First-principles data

compound, space group, case, functional, remark, result, observed
AuPt, "P-6m2, #187", +2.25% biaxial strain in the (0001) plane, PBE, -, calculated bandgap 0.0 eV, "unstrained Au0.5Pt0.5 (alloy): band gap = 0 eV (metallic, no gap)"
ScGa3Al2N6, P3m1, -, PET-OMAD-S (machine-learned potential), without LO-TO splitting, highest phonon wavenumber at q = 0 (without LO–TO splitting) 765 1/cm, -
HgCd2S3, "I-4m2, #119", -, revPBE, -, minimum optical phonon frequency ω_min at the Γ point (imaginary modes negative) 32.19 1/cm, -
NaCl-type barium selenide, -, -, SevenNet-0 (machine-learned potential), -, Voigt–Reuss–Hill shear modulus 19.90 GPa; Young's modulus E in the Hill approximation 51.29 GPa; C11 79.02 GPa; C12 21.20 GPa; C44 15.44 GPa; Poisson's ratio (Voigt–Reuss–Hill average) 0.289, -
AlYN2, "P3m1, #156", on the lattice of YScN2, PBEsol, -, average electron effective mass 0.35 mₑ, -
manganese selenide (MnSe), "P63/mmc, #194", +0.5% uniaxial strain along [0001], r²SCAN, -, minimum optical phonon frequency ω_min at the Γ point (imaginary modes negative) 94.15 1/cm, -
TiCoTlF7, "Cmcm, #63", -, PBE+U, -, maximum local spin moment 2.790 μ_B, -
ordered Ge0.9Si0.1, "I-4m2, #119", +0.75% shear strain between [100] and [001], PBE+D3(BJ), without LO-TO splitting, highest phonon wavenumber at q = 0 (without LO–TO splitting) 386 1/cm, -
Sr2SiCO6, "R32, #155", "+3% biaxial strain in the (0001) plane, other dimensions held", GLLB-SC, -, calculated bandgap 6.8 eV, -
In4Sb3N, P-43m, -, r²SCAN, -, density of states N(E) averaged over approximately EF ± 0.2 eV 0.365 states/eV per atom, -
titanium tribromide (TiBr3), -, "sheet, -1.5% biaxial strain in its plane", LDA, -, maximum local spin moment 0.825 μ_B; ΔE vs. the undeformed cell 3.148 meV/atom; mean in-plane 2D stress (positive = tensile) -0.797 N/m, -
AlSiGeTaO8, "I-4m2, #119", +0.5% biaxial strain in the (001) plane, LDA, -, average electron effective mass 0.94 mₑ, -
ordered Si0.5Ge0.5, "P-3m1, #164", "+4.5% biaxial strain in the (0001) plane, other dimensions held", PBE, without LO-TO splitting, highest phonon wavenumber at q = 0 (without LO–TO splitting) 408 1/cm, "Si0.5Ge0.5 (diamond-type random alloy, Fd-3m): highest zone-centre phonon = 490 cm⁻¹ (film, 300 K, Raman scattering)"
rock-salt cadmium sulfide, "Fm-3m, #225", -, PBEsol, -, Voigt–Reuss–Hill shear modulus 37.97 GPa; Young's modulus E in the Hill approximation 99.07 GPa; C11 144.8 GPa; C12 54.27 GPa; C44 33.77 GPa; Poisson's ratio (Voigt–Reuss–Hill average) 0.304, "CdS (P63mc): Young's modulus = 45 GPa; CdS (hexagonal, P63mc): shear modulus = 15 GPa (polycrystal, 293 K), Poisson's ratio = 0.38 (polycrystal, 293 K)"
Zn3S2Te, "P3m1, #156", -2% biaxial strain in the (0001) plane, HSEsol, -, calculated bandgap 1.1 eV, -
ReMoS4, -, "sheet, +1.6% biaxial strain in its plane", PBE, -, minimum optical phonon frequency ω_min at the Γ point (imaginary modes negative) 121.6 1/cm, -